As measured, NbS2 (P63/mmc) has a = 3.33, c = 11.95 Å (X-ray diffraction) and a density of 4.41 g/cm³ (hexagonal). PBE+D3(BJ) predicts that NbS$_2$ (niobium sulfide) in #194 has a length of lattice vector a of 3.300 Å, a unit-cell parameter c of 11.49 Å, a mass per unit volume of 4.813 g/cc, a mean nearest-neighbour distance of 2.463 Å and an average interlayer spacing of 5.744 Å.
When VO2 (P21/c) is measured, the work function is 4.81 eV. DFT (r2SCAN) gives a (001) slab of rutile VO$_2$ in #136 (5.6 Å film) a work function of 5.12 eV.
DFT (PBEsol) gives InGaS$_3$ (indium gallium sulfide) in #161 a length of lattice vector a of 6.362 Å, a unit-cell parameter c of 17.03 Å, a mass per unit volume of 4.685 g/cc and an average bond length from In to its 6 closest atoms of 2.605 Å.
DFT (r2SCAN) gives CaSbAsO$_6$ in #149 a mass per unit volume of 4.918 g/cc, a mean nearest-neighbour distance of 1.924 Å, a length of lattice vector a of 5.059 Å, a unit-cell parameter c of 5.068 Å, an average bond length from Sb to its 6 closest atoms of 1.985 Å and an average bond length from As to its 6 closest atoms of 1.848 Å.
DFT (r2SCAN) predicts that HfTiNbN$_3$ (hafnium titanium niobium nitride) in #44 has a near-Fermi-level density of states (DOS, window half-width ≈ 0.2 eV) of 0.350 states/eV per atom.
Experimentally, CdO (Fm-3m) has a smallest direct gap of 2.22 eV (polycrystal, optical, degenerate n-type, annealed at 800 C, Burstein shifted, photocurrent spectroscopy). DFT (PBEsol) gives a (110) slab of CdO (cadmium oxide) in #216 (3.6 Å film) a theoretical lowest direct band-gap energy E$_{dir}$ of 0.983 eV.
DFT (PBEsol) gives the Te$_\text{Cl}$ defect in Sr$_3$Fe$_2$O$_5$Cl$_2$ in #139 (12.5% Te) (remark: not the ground state) a length of lattice vector a of 3.885 Å, a unit-cell parameter c of 24.05 Å, an average of the 5 shortest interatomic distances from the doping site of 3.072 Å and an atomic volume change ΔΩ/Ω$_0$ of 2.433 %.
PET-OMAD-S+D3(BJ) (machine-learned potential) gives the Al$_\text{i}^{0}$ defect in Ga$_2$AlSb$_3$ (gallium aluminum antimonide) in #156 (24-atom cell, from the pure elements) a formation energy E$_f$ of 1.28 eV.